Task: estimate the HSE06 result for C48H20Cl4 in #2.
Answer: computed smallest direct gap 2.76 eV and bandgap calculated with spin–orbit coupling (SOC) 2.67 eV

Q: What does HSE06 give for Na2S4O6·2H2O in C2?
A: The computed smallest direct gap is 4.94 eV and the bandgap calculated with spin–orbit coupling (SOC) is 4.94 eV.

Q: What does HSE06 give for Ac3Re2O10 in C2/m?
A: The computed smallest direct gap is 1.40 eV.

Q: What does r2SCAN+U give for CsKUCl6 in #163?
A: The computed smallest direct gap is 1.93 eV and the bandgap calculated with spin–orbit coupling (SOC) is 1.59 eV.

Task: estimate the HSE06 result for CoPS in P213.
Answer: computed smallest direct gap 2.46 eV and bandgap calculated with spin–orbit coupling (SOC) 2.07 eV
When CoPS (pyrite-type derivative, tetragonal) is measured, the band gap is 0.4 eV (298 K).

Q: What does HSE06 give for K3Ac(BO3)2 in #164?
A: The computed smallest direct gap is 4.38 eV, the bandgap calculated with spin–orbit coupling (SOC) is 4.39 eV and the computed smallest same-k valence-to-conduction gap with SOC is 4.39 eV.

Task: estimate the HSE06 result for CrTiO4 in #12.
Answer: computed smallest direct gap 2.24 eV

Task: estimate the HSE06 result for rubidium barium phosphate (RbBaPO4) in #62.
Answer: computed smallest direct gap 6.97 eV and bandgap calculated with spin–orbit coupling (SOC) 6.98 eV

Task: estimate the HSE06 result for InGa2TiBr6 in #2.
Answer: computed smallest direct gap 1.34 eV

Task: estimate the HSE06 result for C4H6MnO6 in #19.
Answer: computed smallest direct gap 5.34 eV

Q: What does r2SCAN+U give for NiTiF6 in #225?
A: The computed smallest direct gap is 4.19 eV.

Task: estimate the HSE06 result for C8H12N8O5 in #2.
Answer: computed smallest direct gap 4.27 eV and bandgap calculated with spin–orbit coupling (SOC) 4.25 eV

Task: estimate the HSE06 result for Ba2CdSi2O7 in #113.
Answer: computed smallest direct gap 5.44 eV and bandgap calculated with spin–orbit coupling (SOC) 5.05 eV

Task: estimate the HSE06 result for CuCdPu2O8 in #65.
Answer: computed smallest direct gap 2.29 eV

Q: What does HSE06 give for BaAl2Ge2O8 in #14?
A: The computed smallest direct gap is 5.95 eV and the bandgap calculated with spin–orbit coupling (SOC) is 5.95 eV.

Task: estimate the r2SCAN+rVV10 result for NaH4I in #71.
Answer: computed smallest direct gap 5.15 eV and bandgap calculated with spin–orbit coupling (SOC) 4.83 eV

Q: What does HSE06 give for BiSbOSe2 in P4/nmm?
A: The computed smallest direct gap is 0.14 eV and the bandgap calculated with spin–orbit coupling (SOC) is 0.00 eV.

Task: estimate the HSE06 result for K3UO2F5 in #88.
Answer: computed smallest direct gap 5.18 eV, bandgap calculated with spin–orbit coupling (SOC) 4.76 eV and computed smallest same-k valence-to-conduction gap with SOC 4.76 eV

Q: What does r2SCAN+rVV10 give for C12H14Cl4CuF2N2 in #14?
A: The computed smallest direct gap is 1.38 eV.

Q: What does HSE06 give for K7NbAs4 in #31?
A: The computed smallest direct gap is 1.93 eV and the bandgap calculated with spin–orbit coupling (SOC) is 1.89 eV.
When it is measured, the band gap is 1.8 eV.

Task: estimate the r2SCAN+rVV10 result for SrGdAgTe2Se in #63.
Answer: computed smallest direct gap 1.21 eV and bandgap calculated with spin–orbit coupling (SOC) 1.04 eV

Q: What does HSE06 give for Rb3As2Br6Cl3 in #164?
A: The computed smallest direct gap is 2.61 eV and the bandgap calculated with spin–orbit coupling (SOC) is 2.58 eV.

Q: What does HSE06 give for AgBiCdF6 in P-6?
A: The computed smallest direct gap is 5.14 eV, the bandgap calculated with spin–orbit coupling (SOC) is 4.40 eV and the computed smallest same-k valence-to-conduction gap with SOC is 4.58 eV.

Q: What does HSE06 give for BaTbAgTe3 in Cmcm (remark: 4f levels left out)?
A: The computed smallest direct gap is 1.62 eV, the bandgap calculated with spin–orbit coupling (SOC) is 1.07 eV and the computed smallest same-k valence-to-conduction gap with SOC is 1.43 eV.

Q: What does HSE06 give for AgSc2PuO8 in #12?
A: The computed smallest direct gap is 2.21 eV.

Q: What does HSE06 give for KNd3Te8 in #14 (remark: 4f levels left out)?
A: The computed smallest direct gap is 0.92 eV, the bandgap calculated with spin–orbit coupling (SOC) is 0.66 eV and the computed smallest same-k valence-to-conduction gap with SOC is 0.68 eV.

Q: What does HSE06 give for MnBr4 in C2/c?
A: The computed smallest direct gap is 0.48 eV.

Q: What does HSE06 give for TlAg2OsCl8 in #2?
A: The computed smallest direct gap is 0.43 eV.

Q: What does r²SCAN give for Sr5Ru2N7 in #2?
A: The computed smallest direct gap is 0.52 eV.

Task: estimate the HSE06 result for IrSbXeF12 in #9.
Answer: computed smallest direct gap 2.28 eV

Task: estimate the HSE06 result for Tl3Sr2UTe6 in #12.
Answer: computed smallest direct gap 0.84 eV

Task: estimate the r2SCAN+U result for FeCr2TiO6 in #1.
Answer: computed smallest direct gap 1.55 eV